Compound, Space group, Case, Theory, Remark, Result, experiment
Ce4AuZnCu2, Pmmm, on the lattice of Ce4AuCdCu2, DFT-PBE, -, magnetic moment 0.25 μB/atom, -
rocksalt tin selenide, -, -, DFT-r2SCAN, -, volume 27.2 Å³/atom, volume 27.27 Å³/atom (diffraction)
O2-LiCoO2, P63mc, -0.75% biaxial strain in the (0001) plane, DFT-PBEsol, -, strain normal to the (0001) plane 0.407 %, -
Ru3Pb2Se2, "R-3m, #166", -, DFT-r2SCAN, -, density of states within about 0.2 eV of the Fermi level 0.525 states/eV per atom; spin polarisation near the Fermi level -39.42 %; largest spin moment on one atom 0.639 μB, -
NbWSe2Te2, "P3m1, #156", (0001) plane strained biaxially by +1.5%, optB88-vdW, -, "density of states within about 0.2 eV of the Fermi level 0.579 states/eV per atom; energy relative to the unstrained cell 5.453 meV/atom; mean in-plane stress, positive in tension 2.260 GPa", -
ZrSSe, -, sheet, vdW-DF-C09, doubtful, ionization potential 5.72 eV, -
TiMoB3, "Cmcm, #63", -, SevenNet-0 (machine-learned potential), -, lowest optical phonon at the zone centre (negative if imaginary) 70.32 cm⁻¹, -
MgAgP, "P-62m, #189", -, PET-OMat-S (machine-learned potential), -, formation energy -0.29 eV/atom, -
Ag5CuSn2, "Pmm2, #25", (100) plane strained biaxially by -1%, DFT-PBEsol, -, "density of states within about 0.2 eV of the Fermi level 0.254 states/eV per atom; energy relative to the unstrained cell 1.867 meV/atom; mean in-plane stress, positive in tension -1.679 GPa", -
Ga4TeSe2S, P3m1, P3m1 order with 25% unlike pairs, PBEsol+D3(BJ), -, theoretical band gap 0.54 eV, -
PtSi (platinum silicide), "P6_3mc, #186", -, DFT-PBE, doubtful: it includes the strain energy of another functional's geometry, formation energy -0.35 eV/atom, PtSi (Pnma): formation enthalpy -120 kJ/mol (298.15 K)
ordered Hf0.5Ti0.5Si, "Pmn2_1, #31", (001) plane strained biaxially by -2.25%, PBE+D3(BJ)-ATM+SOC, -, density of states within about 0.2 eV of the Fermi level 0.282 states/eV per atom, -